Computed values

(C2H3N)(CNI) in R3m by r2SCAN+D4 → formation energy 0.20 eV per atom
AuLi2F5 in P2_1/c by r²SCAN → density 5.50 g/cm³, energy above competing phases 90 meV/atom, cohesive energy 3.51 eV/atom
rhombohedral V4GaSe8 by PBE → formation energy -0.73 eV per atom
Ag2S (silver sulfide) in I4_1/amd by r2SCAN+D4 → magnetic moment 0.00 μB per atom
Sc2BrCl2 in C2/m by HSEsol → formation energy -1.83 eV per atom
orthorhombic cesium lead chloride in Pnma by r2SCAN+rVV10, Reuss's bound at 300 K → Reuss bulk modulus at 300 K by r2SCAN 22.2 GPa; vs measured: bulk modulus = 25.4 GPa (3D perovskite, single crystal, equation-of-state fit to published single-crystal X-ray data)
GdBeSi in I41md by r²SCAN → calculated band gap 0.00 eV
K2SiP2 in Ibam by HSE06 → volume 27.3 Å³ per atom